First-principles data

| compound | symmetry | case | measured | method | result |
|---|---|---|---|---|---|
| HgCd2Se3 | Imm2 | - | - | PBEsol | formation energy from the elements -0.44 eV per atom |
| CsMg3ZnBiAs2 | Pmm2 | - | - | PET-OMat-S (machine-learned potential) | mean atomic volume 29.2 Å^3/atom |
| copper antimony disulphide (CuSbS2) | Pnma | at 3 GPa | CuSbS2 (Pnma): a = 6.018, b = 3.796, c = 14.495 Å (diffraction, on the paper's own axes); CuSbS2 (chalcostibite, Pnma) at ambient pressure: density = 5.01 g/cm³ (calculated from X-ray cell) | HSE06 | a-axis lattice constant 5.951 Å; cell length b 3.743 Å; cell parameter along the c axis 14.25 Å; ρ 5.221 g/cc; mean NN distance 2.325 Å |
| WTaS2Te2 | P3m1 | -3.6% biaxial strain in the (0001) plane | - | r2SCAN+D3(BJ) | a-axis lattice constant 3.260 Å; cell parameter along the c axis 27.15 Å; ρ 9.092 g/cc; mean NN distance 2.572 Å; minimum distance from S to its nearest neighbors 2.405 Å; distance from sulfur to the furthest atom in its first coordination sphere 2.426 Å |